{"compound": "C₁₀H₆As₄O₄", "space_group": "Fmmm", "system": "biaxial ε_∥ = -2.4%, (001) plane", "method": "rVV10", "average volume per atom [Å³/atom]": 14}
{"compound": "ordered In₀.₂₅Ga₀.₇₅P₀.₇₅Sb₀.₂₅", "space_group": "P3m1", "method": "PET-MAD-S 1.6 (machine-learned potential)", "elastic stiffness c44 [GPa]": 31.48, "Poisson's ratio (Voigt–Reuss–Hill average)": 0.263, "theoretical Vickers hardness (H_v, empirical model) [GPa]": 5.586, "longitudinal sound speed in the polycrystalline material [km s⁻¹]": 4.937, "transverse elastic wave velocity in the polycrystal [km s⁻¹]": 2.798, "Debye temperature from elastic constants [K]": 322.6}
{"compound": "MgPt5Al4", "space_group": "P4/mmm", "method": "HSE12s", "calculated band gap [eV]": 0.0}
{"compound": "MnIrCoSn", "space_group": "F-43m", "method": "DFT-LDA", "net magnetization [Bohr magnetons per atom]": 1.3}
{"compound": "RhSbS", "space_group": "Pmn21", "method": "r²SCAN", "E_form [eV atom⁻¹]": -0.7}
{"compound": "Zr2S2SeTe", "space_group": "Pm", "method": "r2SCAN+rVV10", "density [g/cm³]": 4.864, "mean nearest-neighbour distance [Å]": 2.612, "length of lattice vector a [Å]": 6.363, "b [Å]": 3.689, "c lattice constant [Å]": 7.025, "angle β between the conventional lattice vectors a and c [degrees]": 110.2}
{"compound": "Cu3Mo13", "space_group": "Amm2", "method": "GGA-PBEsol", "near-Fermi-level density of states (DOS, window half-width ≈ 0.4 eV) [states/eV per atom]": 0.815}
{"compound": "magnesium dicarbide", "space_group": "P4₂/mnm", "system": "biaxial ε_∥ = +0.75%, (110) plane", "method": "GGA-PBEsol", "average electron effective mass [m₀]": 0.43}
{"compound": "BrClFGeH₃", "space_group": "Pnma", "method": "HSE06+D3(BJ)", "average electron effective mass [m₀]": 2.26}
{"compound": "As₆Cu₆Hf₂Ta", "space_group": "P3̄1m", "method": "AM05", "calculated band gap [eV]": 0.0}
{"compound": "tetragonal calcium titanium trioxide", "system": "strained +1.5% in shear between [100] and [001]", "method": "HSE", "mean nearest-neighbour distance [Å]": 2.039, "shortest bond length from Ca to its first coordination sphere [Å]": 2.433, "largest Ca–ligand distance in the first coordination shell [Å]": 2.692}
{"compound": "double perovskite barium iron molybdenum oxide", "space_group": "Fm3̄m", "system": "biaxial ε_∥ = -0.8%, (110) plane", "method": "GGA-PBEsol", "average volume per atom [Å³/atom]": 13, "measured": "unstrained Ba2FeMoO6 (Fm-3m): volume = 13.13 Å³/atom (diffraction)"}
{"compound": "Nb6Pd3Au", "space_group": "Amm2", "method": "GGA-PBEsol", "average volume per atom [Å³/atom]": 17}
{"compound": "PrSbSc", "space_group": "I4/mmm", "method": "PBEsol+SOC", "calculated band gap [eV]": 0.0}
{"compound": "C₃H₂₀Cl₂N₂O₅Pt", "space_group": "P1̄", "system": "pressurized to 1 GPa", "method": "r2SCAN+D3(BJ)", "calculated band gap [eV]": 2.3}
{"compound": "Al₅Cu₄Rh", "space_group": "C2/m", "system": "biaxial ε_∥ = +3%, (010) plane", "method": "HSE", "calculated band gap [eV]": 0.0}
{"compound": "Nb₃PtTa₂", "space_group": "Cmmm", "method": "r²SCAN", "calculated band gap [eV]": 0.0}
{"compound": "Cl₄H₂Si₂", "space_group": "P2₁/c", "method": "HSE06+D3", "average volume per atom [Å³/atom]": 25}
{"compound": "C₄Ta₃V", "space_group": "Pm3̄m", "method": "r²SCAN", "length of lattice vector a [Å]": 4.410, "density [g/cm³]": 12.43, "mean nearest-neighbour distance [Å]": 2.205, "shortest bond length from V to its first coordination sphere [Å]": 2.205, "largest V–ligand distance in the first coordination shell [Å]": 2.205}
{"compound": "MnZn3Te2Se2", "space_group": "Cmm2", "method": "vdW-DF-cx", "remark": "not the ground state", "hole effective mass m_h* harmonically averaged over directions [m₀]": 0.278, "largest atomic spin magnetic moment [μ_B]": 3.978}
{"compound": "dolomite CaMgC2O6", "space_group": "R-3", "system": "+0.8% uniaxial strain along [11-20]", "method": "r²SCAN", "low-frequency dielectric constant": 8, "measured": "unstrained CaMgC2O6 (dolomite, R-3): static permittivity = 8"}
{"compound": "AlEu₂Zn₇", "space_group": "P4̄m2", "system": "uniaxially strained by +1% along [110]", "method": "MACE-MPA-0 (machine-learned potential)", "strain energy per atom [meV/atom]": 0.310, "applied uniaxial stress (σ > 0 for tension) [GPa]": 0.493}
{"compound": "Cl₆GaRb₂Tl", "space_group": "P4/mmm", "method": "GGA-PBEsol", "average volume per atom [Å³/atom]": 30}
{"compound": "HfIr₂Mn", "space_group": "Fm3̄m", "method": "HSE", "B_0 [GPa]": 218}